Simulation summary

According to r2SCAN, Pb4CdS5 (#79) has a calculated smallest direct gap of 1.328 eV. According to r2SCAN, Fr2NbSeCl5 (I4mm) (-1.5% uniaxial strain along [001]) has a calculated smallest direct gap of 2.007 eV. In experiments on unstrained AlAs (zincblende, F-43m), the smallest direct gap is 3.03 eV (300 K, excitonic gap, photoluminescence). At the HISS level, zinc-blende AlAs (+1.5% biaxial strain parallel to (110), zero out-of-plane strain) shows a calculated smallest direct gap of 3.004 eV. At the LDA level, BeHgZn2Te4 (#115) shows a calculated smallest direct gap of 0.668 eV. At the HSE06 level, Cu2CdHfSe2Te2 (#42) (under biaxial strain of +1% in the (001) plane) shows a calculated smallest direct gap of 1.705 eV. According to evGW0@PBEsol, Li3NbO4 (#139) (1.5 GPa) has a calculated smallest direct gap of 3.220 eV. According to vdW-DF, ordered Mo0.75W0.25O3 (#8) (under biaxial strain of -1.2% in the (001) plane) has a calculated smallest direct gap of 0.709 eV. According to HSE06, Ge2SeS2 (Cc) has a calculated smallest direct gap of 2.622 eV. At the HSE06 level, RbKCdTe2 (#119) shows a calculated smallest direct gap of 1.334 eV. According to r2SCAN, ordered Hf0.5Zr0.5RhAs (#115) has a calculated smallest direct gap of 1.164 eV. As measured, unstrained MgTe (F-43m) has a band gap of 3.5 eV (quoted in the Experimental column of Table 1). At the HSE06 level, MgTe (#216) (+2.4% biaxial strain parallel to (001), zero out-of-plane strain) shows a calculated smallest direct gap of 2.986 eV. At the HISS level, AgAlSnS4 (#82) shows a calculated smallest direct gap of 3.588 eV. At the r2SCAN level, ordered Cs0.5Rb0.5AgTe (#164) (same cell size and shape as CsKAg2Te2) shows a calculated smallest direct gap of 1.008 eV. At the HSE06 level, ordered MgSe0.25Te0.75 (#160) shows a calculated smallest direct gap of 2.810 eV. At the EV93 level, ordered Sc0.4In0.4Al0.2N (#160) (same cell size and shape as Sc2Ga2AlN5) shows a calculated smallest direct gap of 2.693 eV. Measurements on unstrained SnS2 (CdI2 type (C6), P-3m1) find a smallest direct gap of 2.88 eV (direct transition, optical absorption). At the HSE06+D3 level, 2H-SnS2 (#164) (under biaxial strain of -0.8% in the (10-10) plane) shows a calculated smallest direct gap of 2.834 eV, an energy relative to the unstrained cell of 0.836 meV/atom and a mean in-plane stress, positive in tension of -0.642 GPa. At the HSEsol level, Mg2ZnTe3 (#193) shows a calculated smallest direct gap of 1.481 eV. According to r²SCANh+SOC, SrPtTeO6 (P312) (-3% biaxial strain in the (0001) plane) has a calculated smallest direct gap of 3.925 eV. According to evGW@r²SCAN, Zn2PbSeS3 (Cm) has a calculated smallest direct gap of 1.720 eV. According to r²SCAN+D3(BJ)-ATM, MgBi4O8 (#2) has a calculated smallest direct gap of 1.217 eV. At the PBEsol0 level, Sn2GeSi5 (P-42m) shows a calculated smallest direct gap of 1.454 eV. At the r²SCAN+D3(BJ) level, Y2CBr2 (#166) (+1.2% [11-20]/[0001] shear strain) shows a calculated smallest direct gap of 1.205 eV. At the evGW@r²SCAN level, Na2SrSiO4 (#121) shows a calculated smallest direct gap of 7.939 eV. At the r²SCANh+SOC level, Mg5OSe4 (#71) shows a calculated smallest direct gap of 2.613 eV. According to HSE06, LiNbO2 (P63/mmc) (+2.4% biaxial strain in the (11-20) plane) has a calculated smallest direct gap of 2.182 eV. In experiments on ZrO2 (monoclinic, P21/c), the smallest direct gap is 5.3 eV (electron energy loss spectroscopy). According to HSE06, rutile-type ZrO2 has a calculated smallest direct gap of 5.277 eV. According to HSE06, ordered In0.25Ga0.75P0.5As0.5 (#8) has a calculated smallest direct gap of 1.509 eV. According to r2SCAN, Mg3BeAs2O (P4/mmm) (remark: doubtful: the gap is so narrow that the bands may be crossed or inverted) has a calculated smallest direct gap of 0.113 eV. According to HSE06, LaAlSe2 (#4) (same cell size and shape as LaGaSe2) has a calculated smallest direct gap of 1.039 eV. At the HSE06 level, Lu4N2S2Se (C2/m) shows a calculated smallest direct gap of 2.459 eV. At the GW (G0W0 from PBE) level, half-Heusler YNiBi shows a calculated smallest direct gap of 1.093 eV. According to PBEsol, Na2CaGeCl6 (R3) (at 2 GPa) has a calculated smallest direct gap of 3.994 eV.